compound  symmetry  case  theory  remark  result  expt.
Pd2Ni2SiGe3  Pm  +1.5% uniaxial strain along [100]  r²SCAN  -  density of electronic states g(E) within roughly 0.2 eV on either side of the Fermi level 0.344 states/eV per atom; E_strained − E_unstrained 1.726 meV per atom; applied uniaxial stress (σ > 0 for tension) 2.313 GPa  -
Ni2Cu3  C2/m  +1.5% biaxial strain in the (100) plane  GGA-PBEsol  doubtful  density of electronic states g(E) within roughly 0.2 eV on either side of the Fermi level 0.733 states/eV per atom  -
Ge2SbGaTe5  P3m1  -  r2SCAN+rVV10  -  density of electronic states g(E) within roughly 0.2 eV on either side of the Fermi level 0.250 states/eV per atom  -
NbAg2  I4/mmm  at 9 GPa  AM05  -  density of electronic states g(E) within roughly 0.2 eV on either side of the Fermi level 0.636 states/eV per atom; mean Fermi velocity ⟨vF⟩ 6.032 10⁵ m/s  -
PdSi  P213  -  GGA-PBEsol  -  density of electronic states g(E) within roughly 0.2 eV on either side of the Fermi level 0.323 states/eV per atom  -
HfB  Fm-3m  on the lattice of HfC  GGA-PBEsol  -  density of electronic states g(E) within roughly 0.2 eV on either side of the Fermi level 0.477 states/eV per atom; mean Fermi velocity ⟨vF⟩ 7.405 10⁵ m/s; directionally averaged bare plasma frequency 7.651 eV; orientation-averaged ρλ product 6.445 10⁻¹⁶ Ω m²  -
TlAl2CAs  P4mm  -  revTPSS  doubtful  density of electronic states g(E) within roughly 0.2 eV on either side of the Fermi level 0.084 states/eV per atom  -
Mn2PAs  Pmc21  -  LAK  -  density of electronic states g(E) within roughly 0.2 eV on either side of the Fermi level 0.568 states/eV per atom; spin polarization P close to the Fermi level -18.21 %; maximum atom-resolved spin moment 2.641 μ_B  -
CoPd3Ni2  Amm2  -  GGA-PBE  -  density of electronic states g(E) within roughly 0.2 eV on either side of the Fermi level 1.444 states/eV per atom; spin polarization P close to the Fermi level -78.65 %; maximum atom-resolved spin moment 2.039 μ_B  -
Al2B2N3Sb  P-6m2  -  rev-vdW-DF2  -  density of electronic states g(E) within roughly 0.2 eV on either side of the Fermi level 0.482 states/eV per atom  -
Ti2TaRu3  P4/mmm  -  revPBE  doubtful  density of electronic states g(E) within roughly 0.2 eV on either side of the Fermi level 0.521 states/eV per atom  -
fcc Al  -  -  GGA-PBEsol  -  density of electronic states g(E) within roughly 0.2 eV on either side of the Fermi level 0.391 states/eV per atom; G_VRH 34.78 GPa; polycrystalline Young's modulus (Hill) 91.57 GPa; E − E_hcp -32.79 meV per atom; Poisson's ratio (Voigt–Reuss–Hill average) 0.317; longitudinal sound velocity vl (polycrystalline) 6.839 km/s  shear modulus 26 GPa (fcc), Young's modulus 68.9 GPa (fcc), Poisson's ratio 0.33 (>99.5% pure), longitudinal speed of sound 6260 m/s, or 6.26 km/s (from measured elastic properties)
TaReSe3Te  P3m1  at 6 GPa  PBE+D3(BJ)  -  density of electronic states g(E) within roughly 0.2 eV on either side of the Fermi level 0.878 states/eV per atom; spin polarization P close to the Fermi level 10.21 %  -
CrFeAl2Ge2  P-4m2  +3% biaxial strain in the (100) plane, other dimensions held  GGA-PBE  -  density of electronic states g(E) within roughly 0.2 eV on either side of the Fermi level 0.439 states/eV per atom; spin polarization P close to the Fermi level -38.24 %; maximum atom-resolved spin moment 1.808 μ_B  -
Sc3Ta3Bi2  Amm2  at 2 GPa  GGA-PBE  -  density of electronic states g(E) within roughly 0.2 eV on either side of the Fermi level 0.988 states/eV per atom  -
WRuN  P4/nmm  -2.4% uniaxial strain along [100]  r²SCAN  -  density of electronic states g(E) within roughly 0.2 eV on either side of the Fermi level 0.691 states/eV per atom; E_strained − E_unstrained 11.15 meV per atom; applied uniaxial stress (σ > 0 for tension) -12.79 GPa  -
rutile CrO2  P42/mnm  +1.5% uniaxial strain along [001], other dimensions held  LDA  -  density of electronic states g(E) within roughly 0.2 eV on either side of the Fermi level 0.244 states/eV per atom; spin polarization P close to the Fermi level 99.75 %; maximum atom-resolved spin moment 1.970 μ_B  -
C49 TiSi2  Cmcm  +1.5% biaxial strain in the (010) plane, other dimensions held  GGA-PBE  -  density of electronic states g(E) within roughly 0.2 eV on either side of the Fermi level 0.285 states/eV per atom; E_strained − E_unstrained 7.051 meV per atom; avg. in-plane stress (+ = tension) 5.282 GPa  -
alpha-Sn  Fd-3m  -1% biaxial strain in the (111) plane  r²SCAN  -  density of electronic states g(E) within roughly 0.2 eV on either side of the Fermi level 0.018 states/eV per atom  -
ScGe2InTe5  P3m1  at 1 GPa  GGA-PBE  -  density of electronic states g(E) within roughly 0.2 eV on either side of the Fermi level 0.417 states/eV per atom  -
SiSn  Ama2  -  GGA-PBEsol  doubtful  density of electronic states g(E) within roughly 0.2 eV on either side of the Fermi level 0.103 states/eV per atom  -
Ag3Cu3Sn2  Pmm2  -  revTPSS  -  density of electronic states g(E) within roughly 0.2 eV on either side of the Fermi level 0.272 states/eV per atom  -
TiNbN2  I41/amd  -  LDA  -  density of electronic states g(E) within roughly 0.2 eV on either side of the Fermi level 0.457 states/eV per atom  -
NaTiS2  R-3m  -  r2SCAN+rVV10  -  density of electronic states g(E) within roughly 0.2 eV on either side of the Fermi level 0.597 states/eV per atom; mean Fermi velocity ⟨vF⟩ 3.244 10⁵ m/s  -
Li3Ag  Fm-3m  -  PW91  -  density of electronic states g(E) within roughly 0.2 eV on either side of the Fermi level 0.374 states/eV per atom; mean Fermi velocity ⟨vF⟩ 7.592 10⁵ m/s; G_VRH 7.86 GPa; polycrystalline Young's modulus (Hill) 21.44 GPa; elastic modulus C11 28.07 GPa; elastic modulus C12 25.47 GPa  -
CaTaO3  Pm-3m  -  GGA-PBE  -  density of electronic states g(E) within roughly 0.2 eV on either side of the Fermi level 0.234 states/eV per atom; G_VRH 63.39 GPa; polycrystalline Young's modulus (Hill) 171.0 GPa; elastic modulus C11 390.3 GPa; elastic modulus C12 87.06 GPa; elastic modulus C44 32.10 GPa  -
Zr2TiS6  P-3m1  -  GGA-PBEsol  -  density of electronic states g(E) within roughly 0.2 eV on either side of the Fermi level 0.368 states/eV per atom  -
TaMoSe2Te2  P3m1  -  r2SCAN+D3(BJ)  -  density of electronic states g(E) within roughly 0.2 eV on either side of the Fermi level 0.469 states/eV per atom  -
CuSnO2  -  2D sheet, +1.6% uniaxial strain in its plane, at right angles to a shortest lattice vector, other dimensions held  GGA-PBE  doubtful  density of electronic states g(E) within roughly 0.2 eV on either side of the Fermi level 0.259 states/eV per atom  -
L12 Au3Ni  -  at 6 GPa  r²SCAN  doubtful  density of electronic states g(E) within roughly 0.2 eV on either side of the Fermi level 0.542 states/eV per atom  -
Hg2PF  R3m  -  r2SCAN+rVV10  -  density of electronic states g(E) within roughly 0.2 eV on either side of the Fermi level 0.201 states/eV per atom  -
tetragonal perovskite SrRuO3  I4/mcm  -  vdW-DF-C09  -  density of electronic states g(E) within roughly 0.2 eV on either side of the Fermi level 0.648 states/eV per atom; spin polarization P close to the Fermi level -13.41 %; maximum atom-resolved spin moment 0.864 μ_B  SrRuO3 (Pnma): ordered moment 1.4 μB (for Ru, neutron powder diffraction)